Computed values

Crystal	Space group	Case	Method	Remark	Result	experimental value
diamond cubic Sn	-	-	DFT (LDA)	-	K0 46 GPa	bulk modulus 42.5 GPa (semiconducting form)
HfZrTi2Se8	C222	-	DFT (PBEsol)	-	average volume per atom 23 Å3/atom	-
beta-WB	Cmcm	+1.5% uniaxial strain along [001]	DFT (PBEsol)	-	density of states within about 0.2 eV of the Fermi energy 0.394 states/eV per atom; avg. Fermi velocity vF 6.661 10⁵ m/s	-
Ca3SnTi2O9	Cmmm	-	LDA+U	-	harmonic average of the effective mass of holes over crystal directions 1.166 m₀	-
In2SeS	-	ultrathin sheet, in-plane strain: -1.2%, biaxial	DFT (r2SCAN)	-	strain-induced change in total energy 2.604 meV atom⁻¹; average in-plane stress (tensile positive) -1.016 N/m	-
MnCoAgSn	F-43m	uniaxial strain ∥ [111]: -0.8%	SevenNet-l3i5 (machine-learned potential)	-	strain-induced change in total energy 0.310 meV atom⁻¹; tension-positive uniaxial stress -0.789 GPa	-
Nb3TaO8	C222	-	DFT (r2SCAN)	-	average volume per atom 12 Å3/atom	-
HfSnO4	Cmmm	at 5 GPa	DFT (PBEsol)	-	unit-cell edge length a 6.710 Å; cell length b 6.764 Å; c 3.180 Å; ρ 8.311 g/cm^3; mean distance to the closest neighbouring atom 2.054 Å; minimum first-shell coordination distance d_min of Hf 2.057 Å	-
In2Ga2SSe3	P3m1	biaxially strained by +2% in the (0001) plane	MACE-MPA-0+D3(BJ) (machine-learned potential)	-	average volume per atom 28 Å3/atom	-
TaTiCo6	P-6m2	on the lattice of TaVCo6	MS2	-	density of states within about 0.2 eV of the Fermi energy 0.664 states/eV per atom	-
TaSbO5	Pm	-	SevenNet-l3i5 (machine-learned potential)	doubtful	formation energy from the elements -2.0 eV atom⁻¹	-
WTi3O8	C2/m	(001) plane strained biaxially by +2%, remaining dimensions unchanged	PET-OMat-S (machine-learned potential)	-	strain-induced change in total energy 12.98 meV atom⁻¹; mean in-plane normal stress in the tension-positive convention 9.007 GPa	-
CoAg3	P-6m2	biaxially strained by +2% in the (0001) plane	DFT (PBE)	doubtful	strain-induced change in total energy 6.895 meV atom⁻¹	-
Cd4SSeTe2	P3m1	uniaxial strain ∥ [0001]: +1%	DFT (PBEsol)	-	unit-cell edge length a 4.390 Å; c 14.54 Å; ρ 5.585 g/cm^3; mean distance to the closest neighbouring atom 2.664 Å; minimum first-shell coordination distance d_min of Cd 2.530 Å; d_max from Cd to its first coordination shell 2.822 Å	-
Li3La	Fm-3m	-	PET-MAD-S 1.6 (machine-learned potential)	without LO-TO splitting	highest phonon wavenumber at q = 0 (without LO–TO splitting) 292 cm-1	-
NbAl2	I4/mmm	-	DFT (PBE)	-	calculated E_gap 0.0 eV	-
Ca3Ni2Zn2Si4	P-3m1	-	DFT (PBE)	-	total magnetic moment per atom 0.0 μ_B/atom	-
In3PAsSb	Cm	-	DFT (PBEsol)	-	⟨d⟩ from the In site to its 4 NNs 2.670 Å	-
AuPdNi2	I-4m2	-	DFT (PBEsol)	-	average volume per atom 13 Å3/atom	-
2H-GaSb	-	-	DFT (PBEsol)	-	softest optical mode frequency at q = 0 (negative if unstable) 35.87 cm-1	-
MnMoB2	I-4m2	-	MACE-MPA-0 (machine-learned potential)	-	GH 185.0 GPa; polycrystalline Young's modulus (Hill) 455.0 GPa; elastic stiffness c11 451.8 GPa; elastic stiffness c12 150.8 GPa; elastic stiffness c13 194.8 GPa; elastic stiffness c33 564.6 GPa	-
In2CrO6	P-31m	+1.5% uniaxial strain along [0001]	MACE-MPA-0+D3(BJ) (machine-learned potential)	without LO-TO splitting	highest phonon wavenumber at q = 0 (without LO–TO splitting) 576 cm-1	-
brookite (TiO2)	-	uniaxial strain ∥ [001]: -2%	Buckingham (force field)	-	average volume per atom 11 Å3/atom	unstrained TiO2 (Pbca): volume 10.72 Å³/atom (diffraction)
Na2ZnNbO4	P-6m2	at the lattice parameters of Na2ZnVO4	DFT (PBE)	-	density of states within about 0.2 eV of the Fermi energy 0.115 states/eV per atom	-
t-ZrO2	-	-	DFT (PBE)	-	elastic stiffness c33 260.6 GPa; elastic stiffness c44 7.62 GPa; Poisson's ratio (Voigt–Reuss–Hill average) 0.373; isotropic aggregate VP 6.237 km s⁻¹; aggregate shear-wave velocity VS 2.809 km s⁻¹; θD^el 416.7 K	Poisson's ratio 0.32 (tetragonal, ceramic); ZrO2 (phase not stated): longitudinal speed of sound 7020 m/s (ceramic, sample density 5.70 g/cm3), transverse speed of sound 3.66 km/s (ceramic, sample density 5.70 g/cm3)
L10 MnPd	P4/mmm	-	DFT (PBE)	not the ground state	total magnetic moment per atom 2.2 μ_B/atom	-
SnGe4SeTe4	R3m	+1.5% uniaxial strain along [0001]	DFT (PBEsol)	-	calculated E_gap 0.4 eV	-
Ga2AlPAs2	P3m1	biaxially strained by +0.75% in the (11-20) plane	MACE-MPA-0 (machine-learned potential)	-	average volume per atom 23 Å3/atom	-
MgCd2Se3	P21	-1% uniaxial strain along [010]	vdW-DF	-	harmonic average of the effective mass of holes over crystal directions 0.378 m₀	-
ScB7N8	Cm	-	PET-MAD-S 1.6+D3(BJ) (machine-learned potential)	-	formation energy from the elements -1.2 eV atom⁻¹	-
Mn3Ge	Pm-3m	-	DFT (LDA)	-	density of states within about 0.2 eV of the Fermi energy 1.146 states/eV per atom; avg. Fermi velocity vF 1.989 10⁵ m/s; DOS spin polarization near EF 63.11 %; max. atomic spin moment ms 1.527 μB	ordered moment 0.87 μB (powder, for Mn, saturation magnetisation per Mn)
CuPt-ordered Ga2PAs	-	biaxially strained by +1.5% in the (0001) plane	GFN1-xTB (tight binding)	-	strain-induced change in total energy 4.088 meV atom⁻¹; mean in-plane normal stress in the tension-positive convention 1.875 GPa	-